Calculated properties

We ran DFT (PBEsol) on the (100) surface of Co2PtAl (I4/mmm) (9.1 Å film) and found that its magnetic moment is 0.7 μB/atom.
We ran WC on the (111) surface plane of L12 Fe$_3$Pt (6.4 Å film) and found that its magnetic moment is 2.2 μB/atom.
We ran vdW-DF-cx on the (11-20) surface plane of CoCu (P-6m2) (7.5 Å film) and found that its magnetic moment is 0.8 μB/atom.
When ordered FeSe$_{0.5}$Te$_{0.5}$ (P-6m2) is calculated with DFT (PBEsol), the magnetic moment is 0.8 μB/atom.
When ilmenite-type nickel titanium oxide is calculated with HSE03 (remark: not the ground state), the magnetic moment is 0.4 μB/atom. When it is measured, the saturation moment per atom is 0.446 μB (in a saturating field, 1.5 K, pulsed-field magnetisation).
When the (001) surface of NiO (Fm-3m) (4.1 Å film) is calculated with r2SCAN meta-GGA (remark: not the ground state), the magnetic moment is 1.0 μB/atom.
We ran DFT (PBE) on the (110) surface plane of fct CoPt (9.5 Å film) and found that its magnetic moment is 1.2 μB/atom.
When the (0001) surface plane of Fe$_3$Sn (P6$_3$/mmc) (8.5 Å film) is calculated with DFT (PBE), the magnetic moment is 1.7 μB/atom.
We ran rev-vdW-DF2 on a sheet of CrCl3 (C2/m) (1 layer) and found that its magnetic moment is 0.8 μB/atom.
When the (110) surface plane of Heusler GeMnNi$_2$ (8.1 Å film) is calculated with DFT-LDA, the magnetic moment is 1.1 μB/atom.
When CrHfN$_3$Ti (Imm2) is calculated with optB88-vdW, the magnetic moment is 0.4 μB/atom.
When a (10-10)-oriented film of CrSb$_2$Ti (about 14 Å thick, with Bi for the outermost Sb) is calculated with DFT (PBEsol), the magnetic moment is 0.6 μB/atom.
We ran DFT-LDA on the (100) surface of CaMnSi (P4/nmm) (9.8 Å film) and found that its magnetic moment is 0.7 μB/atom.
When CrVO4-type iron(III) vanadate is calculated with PBE+U (remark: not the ground state), the magnetic moment is 0.8 μB/atom.
We ran DFT (PBEsol) on the (100) surface plane of CoCu$_4$ (C2/m) (11.0 Å film) and found that its magnetic moment is 0.3 μB/atom.
We ran DFT (PBEsol) on manganese monoantimonide (MnSb) (P6$_3$/mmc) and found that its magnetic moment is 1.4 μB/atom. Experimentally, it has a net moment of 1.8 μB/atom.